DFT results

## SrAl$_2$S$_4$ (Cccm)
diffusion Monte Carlo on cohesion (with LDA's fixed nodes) results
diffusion Monte Carlo cohesive energy: 4.63 eV/atom

## ZrIrZn (Cmcm), (010)-oriented surface
r2SCAN meta-GGA results
E$_{surf}$: 1.76 J/m2

## Bi2O3 (P-3m1)
r2SCAN meta-GGA results
shear modulus μ: 29 GPa
Young's modulus: 82 GPa
measured: Bi2O3 (β (tetragonal)): Young's modulus = 90 GPa (490 nm film on fused quartz, (021) oriented, nanoindentation)

## ZrSn$_2$O$_6$ (P$\bar{3}$1m)
r2SCAN meta-GGA results
atomic volume: 12.2 A^3/atom

## CrO(PO4) (P4/n)
HSE06+D3 results
E$_{form}$: -1.96 eV/atom

## NaGe$_3$P$_3$ (Pmc2$_1$)
HSE06 hybrid DFT results
computed band gap: 1.80 eV
measured: optical gap = 2.06 eV (at an unstated temperature, by diffuse reflectance)

## Hf7ZrO16 (P-1), (1-31) surface
r2SCAN meta-GGA results
E$_{surf}$: 1.45 J/m2

## Rb$_2$AlH$_5$ (P4/mmm)
r2SCAN meta-GGA results
mean reaction energy for full H$_2$ release: 0.99 eV per molecule
theoretical weight loss on complete H$_2$ release: 2.48 %

## BaLu$_2$Te$_4$ (Pnma), (101)-oriented surface
DFT (PBEsol) results
E$_{surf}$: 0.60 J/m2

## Nb$_{14}$S$_5$ (Pnma)
r2SCAN meta-GGA results
theoretical density: 7.76 g/cm³
signed distance to the hull of all other phases (positive above): -10 meV atom⁻¹
crystal binding energy relative to isolated atoms: 6.17 eV/atom
N(E$_F$): 0.50 per eV per atom

## Fe(C$_4$H$_8$O$_2$)Cl$_2$·2H$_2$O (P2$_1$/c)
r²SCAN+rVV10 results
theoretical density: 1.90 g/cm³
signed distance to the hull of all other phases (positive above): 125 meV atom⁻¹
crystal binding energy relative to isolated atoms: 4.03 eV/atom

## Mg$_4$VO$_5$ (I4/m)
HSE06 hybrid DFT results
net magnetic moment μ: 0.00 Bohr magnetons per atom

## SiAsS (P$\bar{1}$)
r²SCAN+rVV10 results
E$_{form}$: -0.36 eV/atom

## RbBaMnO4 (Pnma)
r²SCAN+U results
shear modulus μ: 25 GPa
Young's modulus: 64 GPa

## Zr$_3$GeO$_8$ (I$\bar{4}$2m)
an optimally tuned hybrid (PBE-based) results
tuned short-range exact-exchange admixture: 24.3 %
spread of the Wannier function used for tuning: 1.18 Å²

## MnSn(PO$_4$)$_2$ (P2$_1$/m)
PBEsol+DMFT at 600 K results
smaller of the magnetic-ion shares of the valence and conduction band edge states in DMFT, taken as 0 when no gap exists or a wide band sets it: 2 %